Calculated properties

compound & space group & system & method & result & lab value \\
\hline
hexagonal Hf₃Rh₃Si₂Ge & P6̄, hexagonal & - & r2SCAN & formation energy from the elements -1.05 eV/atom & - \\
InGaSe2 & P3m1 & sheet, 1 layer & HSE06@PBE & calculated energy band gap 2.38 eV & - \\
tetragonal Fe₄Ni & I4/mmm, tetragonal & (001) facet, 7.1 Å film & PBE & nearest-neighbor distance averaged over all atoms 2.438 Å; separation of the film's two opposite outermost atomic planes 5.548 Å; minimum nearest-neighbour distance 2.426 Å & - \\
orthorhombic CdInGaS₄ & Ama2, orthorhombic & - & PBEsol & directionally averaged hole effective mass (harmonic mean) 0.467 m_e; formation energy referenced to the Ama2 phases of CdIn₂S₄ and CdGa₂S₄ -15.59 meV atom⁻¹ & - \\
ZrNb3C2N2 & P3m1 & - & r2SCAN & a 3.085 Å; lattice constant c 10.95 Å & - \\
orthorhombic Ni₂GeSi & Pmc2₁, orthorhombic & (010) facet, 16.9 Å film & r²SCAN+rVV10 & E_vac − EF 4.44 eV & - \\
ThCr2Si2-type BaRu₂As₂ & - & - & PBE & cell volume per atom 21.8 Å3/atom & - \\
InGa5N6 & P3m1 & - & HSE06 & calculated widest DOS gap near the Fermi level EF 1.855 eV; calculated E_gap (HOMO-LUMO) 1.855 eV & - \\
rhombohedral RbCd₄As₃ & R3̄m, rhombohedral & V_Cd⁰ defect (3-fold site), 32-atom cell & PBEsol & average outward displacement of the defect's nearest neighbors -0.090 Å; greatest distance moved by any host atom 0.262 Å & - \\
orthorhombic RhWO₂S₂ & Cmmm, orthorhombic & - & PBE & DOS within ~0.2 eV of EF 0.519 states/eV per atom & - \\
MgCdTe2 & R3m & (11-20) surface, 9.3 Å film & PBE & nearest-neighbor distance averaged over all atoms 2.784 Å; separation of the film's two opposite outermost atomic planes 7.488 Å; minimum nearest-neighbour distance 2.761 Å & - \\
D023 zirconium trialuminide & - & - & EAM (force field) & cell volume per atom 18.5 Å3/atom & volume = 17.26 Å³/atom (diffraction) \\